crystal	symmetry	case	functional	theoretical min. direct gap [eV]	lab value
TiS2	-	sheet	hybrid DFT (HSE06)	1.045	-
HInO2	Pmn21	-2.4% biaxial strain in the (001) plane	r²SCAN+D4	2.759	HInO2 (Pmn21): optical gap = 3.7 eV (at an unstated temperature, by diffuse reflectance, on a powder)
ordered Sc₀.₄In₀.₂Al₀.₄N	I4/mmm, tetragonal	-1% uniaxial strain along [001]	DFT (r2SCAN)	1.202	-
Na₄SiO₄	P1̄, triclinic	-3% uniaxial strain along [010]	hybrid DFT (HSE06)	4.947	-
Zn2SeTe	P-4m2	+0.5% biaxial strain in the (100) plane	PBE0	2.588	unstrained ZnSe0.5Te0.5 (alloy, F-43m): band gap = 2.12 eV
PbSiS₄	I4̄, tetragonal	-	GLLB-SC	1.970	-
As₂S₃	C2/m, monoclinic	on the lattice of As2Se3	hybrid DFT (HSE06)	1.355	unstrained As2S3 (phase not stated): smallest direct gap = 2.8 eV (single crystal, absorption)
GaS	-	sheet, -1.2% biaxial strain in its plane	r²SCAN+D4	3.475	-
W₂MoS₆	-	sheet	HSEsol	2.421	-
CoGa2O4	Fd-3m	+1% uniaxial strain along [110]	revPBE	0.940	-
rock-salt PbTe	Fm-3m	+1.2% uniaxial strain along [001]	PBE0	1.718	unstrained PbTe (rocksalt, Fm-3m): smallest direct gap = 0.32 eV (300 K)
LiSbTe2	R-3m	-2% biaxial strain in the (0001) plane	DFT (PBE)	0.903	-